Computed values

At the r2SCAN+rVV10 level, the neutral point defect V_O (next to 1 Te) in Ba2La2CoTe2O12 (space group R-3, no. 148) (38-atom cell, from the pure elements) (remark: doubtful: it includes the strain energy of another functional's geometry) shows a formation energy of 2.9 eV.
At the DFT (PBEsol) level, VAu3 (space group P6_3/mmc, no. 194) (remark: not the ground state) shows a volume of 16 Å³ per atom.
At the optB86b-vdW level, a (001)-oriented SnGeO4 surface (space group Pmmm, no. 47) (9.8 Å film) (remark: doubtful: it includes the strain energy of another functional's geometry) shows a surface energy of 1.4 J/m².
At the r2SCAN meta-GGA level, N substituting for O (6-fold site) in Cs2CaCd2O4 (space group C2/m) (1 in 12) shows a calculated widest gap near the Fermi level of 1.299 eV and a calculated gap between filled and empty levels of 1.299 eV.
According to DFT-LDA, the (0001) surface of Co2Si3 (space group P-3m1) (13.9 Å film) has a calculated band gap of 0.0 eV.
According to PET-MAD-S 1.6 (machine-learned potential), Zr4N5 (space group C2/m) has a formation energy of -1.9 eV per atom.
Experiment gives Ba2WO5 (Pnma) a band gap of 3.9 eV (powder, UV-vis diffuse reflectance). At the DD-r2SCANH level, Ba2WO5 (space group Pnma) shows a calculated widest gap near the Fermi level of 5.185 eV and a calculated gap between filled and empty levels of 5.185 eV.
At the rVV10 level, the point defect Ru_Nb in 2H-NbSe2 (1 in 8) shows a substitution energy of 0.8 eV.
At the HSE06 hybrid DFT level, a neutral Si-on-Sn antisite in SnGe14Si (space group P3m1) (64-atom cell) shows a calculated widest gap near the Fermi level of 0.361 eV and a calculated gap between filled and empty levels of 0.361 eV.
At the PET-OMat-S (machine-learned potential) level, a neutral Li-on-Zn antisite in LiZn2GaO4 (space group I-42m) (32-atom cell, from the pure elements) shows a formation energy of 0.5 eV.
According to r2SCAN meta-GGA, a (110)-oriented Ca2RuRhO6 surface (space group C2/m, no. 12) (8.9 Å film) (remark: doubtful: it includes the strain energy of another functional's geometry) has a surface energy of 1.6 J/m².
According to HSE06 hybrid DFT, the neutral point defect Mg_Sn in Mg5Sn2 (space group C2/c, no. 15) (28-atom cell) has a density of states within about 0.4 eV of the Fermi level of 0.301 states/eV per atom.
According to HSE06 hybrid DFT, Cs3Al2GaBi3H3 (space group R3, no. 146) has a calculated band gap of 0.8 eV.
At the rMS-RPBEl level, PtSbTe (space group P2_13, no. 198) shows a density of states within about 0.4 eV of the Fermi level of 0.468 states/eV per atom.
At the r2SCAN meta-GGA level, HfMn2Pt9 (space group P4/mmm, no. 123) shows a density of states within about 0.4 eV of the Fermi level of 0.636 states/eV per atom, a spin polarisation near the Fermi level of 18.63 % and a largest spin moment on one atom of 4.173 μB.
At the optPBE-vdW level, a (001) film of AgFeO2 (about 10 Å thick (on the ordered crystal's own axes), with Cu for the outermost Ag) shows a work function of 4.9 eV.